We ran optB88-vdW on monoclinic PdCoSi$_{2}$ (P2$_{1}$/m) (remark: doubtful: the k-mesh, or the interpolation on it, may be too coarse) and found that its electronic DOS in a window of about ±0.2 eV centered on the Fermi energy is 0.318 states/eV per atom.
When monoclinic HfNb$_{5}$N$_{6}$ (C2/m) (uniaxially strained by +0.75% along [100]) is calculated with DFT-PBE, the electronic DOS in a window of about ±0.4 eV centered on the Fermi energy is 0.371 states/eV per atom, the energy relative to the unstrained structure is 0.585 meV per atom and the axial stress under uniaxial loading (tensile positive) is 2.311 GPa.
We ran PET-OMat-S (machine-learned potential) on orthorhombic ZrTaNbN$_{3}$ (Imm2) (+1% strain along the [100] axis, no transverse cell relaxation) and found that its energy relative to the unstrained structure is 1.487 meV per atom and its axial stress under uniaxial loading (tensile positive) is 4.078 GPa.
We ran BLYP on elpasolite Cs$_{2}$LiLaCl$_{6}$ (Fm-3m) and found that its volume is 33.9 Å^3/atom.
We ran GFN1-xTB (tight binding) on Si (I-43m) (+3.6% uniaxial strain along [001]) and found that its energy relative to the unstrained structure is 8.644 meV per atom and its axial stress under uniaxial loading (tensile positive) is 3.245 GPa.
We ran GFN1-xTB (tight binding) on tetragonal CSi$_{9}$ (I-4m2) and found that its softest optical mode frequency at q = 0 (negative if unstable) is 102.3 1/cm.
We ran DFT (LDA) on cubic CaWO$_{3}$ (Pm-3m) (P = 6 GPa) and found that its electronic DOS in a window of about ±0.2 eV centered on the Fermi energy is 0.315 states/eV per atom.
When monoclinic Fe$_{2}$Co$_{2}$Pd$_{3}$Ni (P2/m) ((001) biaxial strain, ε = -0.8%) is calculated with PET-OMat-S (machine-learned potential), the energy relative to the unstrained structure is 1.739 meV per atom and the ⟨σ$_{∥}$⟩ (tension positive) is -2.659 GPa.
When TiHfCN (P4/mmm) is calculated with LAK, the electronic DOS in a window of about ±0.2 eV centered on the Fermi energy is 0.288 states/eV per atom and the mean Fermi speed is 6.889 10⁵ m/s.
We ran DFT-PBE on an isolated sheet of GeBi$_{2}$Te$_{4}$ and found that its CBM effective mass is 0.11 m₀.
When rhombohedral PbCdS$_{2}$ (R-3m) is calculated with HSE06@PBE, the calculated energy band gap is 1.38 eV.
We ran HSE06@PBE on Li4SiGeO6 (Cm) (+1.2% uniaxial strain along [001]) and found that its calculated smallest direct gap is 6.361 eV.
When rhombohedral ZrMoCN (R3m) is calculated with DFT (LDA), the heat of formation is -1.09 eV atom⁻¹.
We ran MACE-MPA-0 (machine-learned potential) on MgSc2PbO6 (P-6m2) and found that its softest optical mode frequency at q = 0 (negative if unstable) is -83.35 1/cm.
When Janus SnSSe (P3m1) (+1.2% uniaxial strain along [11-20]) is calculated with PBE+D3(BJ), the lattice parameter a is 3.758 Å, the lattice constant c is 5.880 Å, the mass per unit volume is 5.264 g cm⁻³, the mean nearest-neighbour (NN) spacing is 2.636 Å, the shortest bond length from Se to its first coordination sphere is 2.695 Å and the longest Se–X distance (X = first-shell neighbor) is 2.709 Å.
When TiSn3S4Se4 (Cm) (+1.5% uniaxial strain along [100]) is calculated with hybrid DFT (HSE06), the calculated energy band gap is 0.80 eV.
We ran SevenNet-l3i5 (machine-learned potential) on cubic GaAlO$_{3}$ (Pm-3m) and found that its polycrystalline longitudinal sound velocity is 7.101 km s⁻¹, its polycrystalline transverse sound velocity is 3.054 km s⁻¹ and its Θ$_{D}$ (elastic) is 479.5 K.
When trigonal LiBSe$_{2}$ (P3m1) is calculated with SevenNet-l3i5 (machine-learned potential), the softest optical mode frequency at q = 0 (negative if unstable) is 81.93 1/cm.
When rhombohedral Mg$_{2}$Zn$_{3}$S$_{4}$Se (R3m) is calculated with DFT-PBE, the CBM effective mass is 0.18 m₀.
We ran PBE+U on NaMnO2 (C2/m) (on the lattice of NaNiO2) and found that its largest on-site spin moment is 3.775 μB. When unstrained NaMnO2 (C2/m) is measured, the ordered moment is 2.92 μB (for Mn, neutron powder diffraction).
We ran revPBE on orthorhombic KNbO$_{3}$ and found that its calculated smallest direct gap is 2.818 eV.
When 4H-ZnSe (P6$_{3}$mc) is calculated with SevenNet-l3i5 (machine-learned potential), the volume is 23.7 Å^3/atom. Experiment gives ZnSe (F-43m) a volume of 22.76 Å³/atom (diffraction).
We ran PBE+D3(BJ) on monoclinic InNbP$_{2}$I$_{2}$ (P2/m) (P = 1.5 GPa) and found that its electronic DOS in a window of about ±0.2 eV centered on the Fermi energy is 0.512 states/eV per atom.
We ran GW (G0W0@LDA) on orthorhombic TiSiO$_{4}$ (Cmmm) and found that its calculated energy band gap is 2.79 eV.